Computed values

crystal & space group & system & theory & remark & result & measured \\
\hline
TaZrCN & #156 & - & DFT-LDA & - & cell volume per atom 11.5 Å³/atom & - \\
CdIn2GeO4 & #164 & - & PBE+D3(BJ) & - & ΔEf -0.90 eV per atom & - \\
Sr2Co6As5 & I4/mmm & - & DFT (PBE) & - & length of lattice vector a 3.851 Å; lattice parameter c 29.89 Å & - \\
Ag2YInSe4 & #82 & - & DFT-LDA & - & bulk modulus B 58 GPa & - \\
InGaP2 & #31 & - & GFN1-xTB (tight binding) & - & cell volume per atom 24.0 Å³/atom & - \\
LiCuPbN2 & #115 & at 4 GPa & LAK & doubtful & N(E) within ~0.2 eV of EF 0.097 states/eV per atom & - \\
SiGe & #166 & - & HSE06@PBE & - & theoretical energy gap 0.95 eV & Si0.5Ge0.5 (alloy, amorphous): optical gap = 1.43 eV (film, hydrogenated a-Si,Ge:H, about 50 at.% Ge, magnetron sputtered, Tauc plot) \\
Mg2Zn3S4Se & #160 & +4.5% strain along [11-20], no Poisson relaxation & DFT (PBE) & - & electron effective mass m* 0.18 mₑ & - \\
Nb3Mo3PtAl & #146 & - & DFT (PBEsol) & - & cell volume per atom 15.9 Å³/atom & - \\
B1 AlN & - & at 1.5 GPa & SevenNet-l3i5 (machine-learned potential) & - & cell volume per atom 8.3 Å³/atom & AlN (P63mc) at ambient pressure: volume = 10.43 Å³/atom (diffraction) \\
CdMnTe2 & #31 & - & DFT (PBEsol) & not the ground state & cell volume per atom 32.3 Å³/atom & - \\
TaMoS3Se & #156 & - & rev-vdW-DF2 & - & cell volume per atom 19.2 Å³/atom & - \\
CGeSi14 & #111 & - & HSE06@PBE & - & theoretical energy gap 0.69 eV & - \\
Ga3AsSb2 & #119 & ε_biax = +1.5% in the (001) plane & DFT (PBEsol) & - & mean in-plane stress (negative in compression) 1.247 GPa & - \\
AlBNAs & #8 & - & PET-OMat-S (machine-learned potential) & doubtful: it includes the strain energy of another functional's geometry & ΔEf -0.30 eV per atom & - \\
YInGaN3 & #44 & - & DFT (PBE) & doubtful: it includes the strain energy of another functional's geometry & ΔEf -0.57 eV per atom & - \\